SCAN predicts that Mo1 Nb1 S2 Se2 in P3m1, #156 has a D(EF) of 0.476 states/eV per atom.
revPBE gives O4 Ti1 W1 in Cmmm, #65 (-1% biaxial strain in the (010) plane) a D(EF) of 0.620 states/eV per atom and a mean in-plane stress (negative in compression) of -6.130 GPa.
DFT (LDA) gives ordered Sn0.375Ge0.625 in P-43m, #215 a D(EF) of 0.034 states/eV per atom.
DFT-r2SCAN gives Lu2CoTiO6 in Fm-3m a D(EF) of 0.221 states/eV per atom, a spin polarization P close to the Fermi level of 88.50 % and a maximum site-projected spin moment of 0.835 μB.
DFT-r2SCAN predicts that Bi1 Cu1 H4 in Cmmm, #65 (at 4 GPa) has a D(EF) of 0.203 states/eV per atom.
DFT-PBE predicts that CuFe7C2 in P4/mmm (-1% biaxial strain in the (001) plane) has a D(EF) of 0.531 states/eV per atom, a spin polarization P close to the Fermi level of -26.80 % and a maximum site-projected spin moment of 2.906 μB.
PBE+SOC predicts that platinum (Pt) (+2.4% biaxial strain in the (111) plane) has a D(EF) of 1.509 states/eV per atom and a mean Fermi speed of 4.038 10⁵ m/s.
DFT (LDA) gives Co1 Ga2 Ru1 in P4/mmm, #123 a D(EF) of 0.498 states/eV per atom and a mean Fermi speed of 4.100 10⁵ m/s.
DFT (LDA) gives Mo1 S2 Se2 Ta1 in P3m1, #156 (at 1.5 GPa) a D(EF) of 0.495 states/eV per atom.
DFT-PBEsol predicts that Li2 Os1 Se6 Ta1 in R3, #146 has a D(EF) of 0.720 states/eV per atom.
DFT-PBEsol gives Ni1 S2 Se2 Ti2 in C2/m, #12 a D(EF) of 0.331 states/eV per atom.
LAK gives MnPdPtNi in Pmmm (at 4 GPa) a D(EF) of 0.429 states/eV per atom, a mean Fermi speed of 5.190 10⁵ m/s, a spin polarization P close to the Fermi level of -31.63 % and a maximum site-projected spin moment of 3.965 μB.
r2SCAN+rVV10 gives Co1 Rh1 in P-6m2, #187 a D(EF) of 0.743 states/eV per atom, a mean Fermi speed of 4.685 10⁵ m/s, a spin polarization P close to the Fermi level of -50.68 % and a maximum site-projected spin moment of 2.163 μB.
DFT-PBEsol predicts that Eu1 Na1 Zn2 in P4/mmm, #123 (remark: not the ground state) has a D(EF) of 0.862 states/eV per atom and a maximum site-projected spin moment of 6.762 μB.
DFT-PBEsol predicts that Ni4 Pt1 Zn5 in C2/m, #12 (+1.5% uniaxial strain along [100]) (remark: doubtful) has a D(EF) of 0.281 states/eV per atom.
DFT-r2SCAN gives O1 Zr3 in R-3c, #167 a D(EF) of 0.325 states/eV per atom.
AM05 predicts that MgCuSe2 in P3m1 has a D(EF) of 0.570 states/eV per atom and a mean Fermi speed of 3.381 10⁵ m/s.
rev-vdW-DF2 predicts that PbCuO2 in P4mm has a D(EF) of 0.240 states/eV per atom and a mean Fermi speed of 5.303 10⁵ m/s.
DFT-r2SCAN gives MgNiTe2 in P-4m2 a D(EF) of 0.766 states/eV per atom and a mean Fermi speed of 4.028 10⁵ m/s.
RPBE predicts that Co2 V1 in P-3m1, #164 (on the lattice of VCr2) has a D(EF) of 1.530 states/eV per atom, a mean Fermi speed of 1.945 10⁵ m/s, a spin polarization P close to the Fermi level of -30.98 % and a maximum site-projected spin moment of 1.158 μB.
DFT-PBEsol predicts that ordered Si0.5Ge0.5 in P6_3/mmc, #194 has a D(EF) of 0.355 states/eV per atom, a mean Fermi speed of 11.29 10⁵ m/s, a modulus of rigidity (Hill average) of 28.09 GPa, a VRH Young's modulus of 75.57 GPa and a relative energy vs. the Cm polymorph of 250.4 meV per atom.
DFT-r2SCAN predicts that WMo in Cmmm (-1% biaxial strain in the (100) plane) has a D(EF) of 0.469 states/eV per atom and a mean Fermi speed of 8.631 10⁵ m/s.
MS2 gives delta-niobium(III) nitride (at 9 GPa) a D(EF) of 0.463 states/eV per atom, a mean Fermi speed of 8.469 10⁵ m/s, a modulus of rigidity (Hill average) of 140.0 GPa, a VRH Young's modulus of 372.5 GPa, an elastic tensor component C11 of 778.2 GPa and an elastic tensor component C12 of 158.6 GPa. As measured, NbN (Fm-3m) at ambient pressure has a shear modulus of 165 GPa (Voigt average of elastic constants measured by neutron scattering), a C11 of 608 GPa (295 K, neutron scattering) and a C12 of 134 GPa (295 K, neutron scattering). As measured, NbN (cubic, Fm-3m) at ambient pressure has a Young's modulus of 360 GPa (298 K).
revPBE gives HfN in Fm-3m (at 9 GPa) a D(EF) of 0.306 states/eV per atom and a mean Fermi speed of 10.77 10⁵ m/s.
DFT-PBEsol predicts that C1 Mo1 N1 Ta1 in Cm, #8 has a D(EF) of 0.139 states/eV per atom.
DFT-r2SCAN predicts that C1 N1 Nb1 Zr1 in P4/mmm, #123 (at 4 GPa) has a D(EF) of 0.334 states/eV per atom and a mean Fermi speed of 8.276 10⁵ m/s.
PBE+D3(BJ) gives vanadium(IV) sulfide (VS2) in P-3m1, #164 a D(EF) of 0.689 states/eV per atom and a mean Fermi speed of 3.533 10⁵ m/s.
DFT-PBEsol gives Ag1 Au1 in P-6m2, #187 a D(EF) of 0.303 states/eV per atom and a mean Fermi speed of 12.30 10⁵ m/s.
DFT-PBEsol predicts that ZrMoP in P-62m (-0.8% biaxial strain in the (0001) plane) has a D(EF) of 0.465 states/eV per atom, a strain energy of 2.736 meV per atom and a mean in-plane stress (negative in compression) of -3.346 GPa.
DFT-PBE gives Co1 Cu3 Ni2 P3 in Amm2, #38 (-1.5% biaxial strain in the (010) plane, other dimensions held) a D(EF) of 0.509 states/eV per atom and a strain energy of 7.385 meV per atom.
DFT-r2SCAN predicts that α-Ta2C in P-3m1 (+2.4% biaxial strain in the (0001) plane) has a D(EF) of 0.244 states/eV per atom and a mean Fermi speed of 4.508 10⁵ m/s.
DFT-r2SCAN predicts that Co2 Si2 Zr1 in I4/mmm, #139 (+1.5% biaxial strain in the (001) plane) has a D(EF) of 0.468 states/eV per atom.